Q: What does PBEsol give for VInO2 (space group R-3m, No. 166)?
A: The magnetic moment is 0.4 μB per atom.

In experiments on FeNiSb (C1_b half-Heusler, F-43m), the saturation moment per atom is 0.787 μB.
Q: What does PBEsol give for FeNiSb (space group P-62m, No. 189) (remark: not the ground state)?
A: The magnetic moment is 0.7 μB per atom.

Task: estimate the LDA result for CoPbF6 (space group R-3, No. 148).
Answer: magnetic moment 0.4 μB per atom

Q: What does HISS give for Na2LiMoF6 (space group Fm-3m, No. 225)?
A: The magnetic moment is 0.3 μB per atom.

Task: estimate the PBEsol+U result for GdYIr3Ga (space group R3m, No. 160) (at 12 GPa).
Answer: magnetic moment 1.2 μB per atom

Q: What does LDA give for MoTeS4 (space group P2/m, No. 10) (+1% biaxial strain in the (100) plane)?
A: The magnetic moment is 0.1 μB per atom.

Task: estimate the HSE06 result for Fe3AlGe2 (space group Cmmm, No. 65).
Answer: magnetic moment 1.2 μB per atom

Task: estimate the optPBE-vdW result for Hf2Mn3Ir (space group R-3m) (-3% biaxial strain in the (11-20) plane) (remark: not the ground state).
Answer: magnetic moment 0.7 μB per atom

Task: estimate the HSE06 result for Gd3KNa2S6 (space group C2/m, No. 12).
Answer: magnetic moment 1.8 μB per atom

Q: What does LDA give for Fe2Co (space group I4/mmm, No. 139) (at 12 GPa)?
A: The magnetic moment is 2.2 μB per atom.

Task: estimate the MS-B86bl result for SrIr2O6 (space group P-31m).
Answer: magnetic moment 0.2 μB per atom

Q: What does PBEsol+SOC give for Ti3Mn2Fe (space group P4/mmm, No. 123) (+3% biaxial strain in the (001) plane, other dimensions held)?
A: The magnetic moment is 0.2 μB per atom.

Q: What does r2SCAN give for V2CrS6 (space group P-31m)?
A: The magnetic moment is 0.4 μB per atom.

Q: What does PBEsol give for CuBi2MnO6 (space group C2/m, No. 12) (remark: not the ground state)?
A: The magnetic moment is 0.4 μB per atom.

Experiment gives FePt (P4/mmm) a net moment of 1.7 μB/atom.
Task: estimate the r2SCAN result for FePt (space group Pmma).
Answer: magnetic moment 0.0 μB per atom

Task: estimate the PBEsol+SOC result for CoCu5 (space group P4/mmm) (+2.25% uniaxial strain along [001]).
Answer: magnetic moment 0.3 μB per atom

Task: estimate the PBEsol result for MnFePt2 (space group I-4m2, No. 119).
Answer: magnetic moment 0.1 μB per atom

Task: estimate the TASK result for CoAu2CuSn2 (space group Immm, No. 71) (+1.5% uniaxial strain along [100]) (remark: not the ground state; doubtful: the run may have ended in a false, metastable or unconverged electronic or spin state).
Answer: magnetic moment 0.3 μB per atom

Task: estimate the r2SCAN+rVV10 result for MoVS4 (space group P-6m2, No. 187).
Answer: magnetic moment 0.2 μB per atom

Task: estimate the PBEsol result for Sc3FeO (space group Pm-3m, No. 221) (-1% biaxial strain in the (111) plane).
Answer: magnetic moment 0.2 μB per atom

Q: What does r2SCAN+rVV10 give for Mn2Ge (space group P63/mmc, No. 194) (+3% shear strain between [0001] and [11-20])?
A: The magnetic moment is 2.1 μB per atom.

Task: estimate the r2SCAN+rVV10 result for CoAlGe (space group P4/nmm, No. 129) (+1% biaxial strain in the (110) plane).
Answer: magnetic moment 0.2 μB per atom

Q: What does PBEsol give for MgFePt2 (space group P4/mmm, No. 123) (+1% biaxial strain in the (001) plane, other dimensions held)?
A: The magnetic moment is 0.9 μB per atom.

Q: What does PBEsol+SOC give for antiperovskite Gd3AlC?
A: The magnetic moment is 4.2 μB per atom.

Q: What does LDA+U give for Nd3PbN (space group Pm-3m)?
A: The magnetic moment is 1.9 μB per atom.

When Fe2CoSi (F-43m) is measured, the saturation moment per atom is 1.22 μB (polycrystal, 5 K, SQUID magnetometry at 5 T).
Q: What does PBEsol give for Fe2CoSi (space group I-4m2, No. 119)?
A: The magnetic moment is 1.2 μB per atom.

Experimentally, unstrained TaCo2Al (Fm-3m) has a saturation moment per atom of 0.375 μB.
Task: estimate the M06-SX result for TaCo2Al (space group Fm-3m, No. 225) (-0.75% biaxial strain in the (001) plane).
Answer: magnetic moment 0.5 μB per atom

Experimentally, MnCoGe (P63/mmc) has a saturation moment per atom of 0.9267 μB (hexagonal Ni2In-type, literature measurement).
Task: estimate the vdW-DF-cx result for Ni2In-type MnCoGe.
Answer: magnetic moment 0.9 μB per atom

Q: What does PBEsol+U give for Zr3MnO (space group Pm-3m, No. 221) (-2% uniaxial strain along [110])?
A: The magnetic moment is 0.7 μB per atom.

Task: estimate the PBEsol result for Ti4NbCo (space group P4/mmm, No. 123).
Answer: magnetic moment 0.0 μB per atom

Q: What does LDA (VWN) give for Co2PdPt5 (space group I4/mmm)?
A: The magnetic moment is 0.7 μB per atom.

Q: What does r2SCAN give for MgTiAu2Si2 (space group P-6m2)?
A: The magnetic moment is 0.0 μB per atom.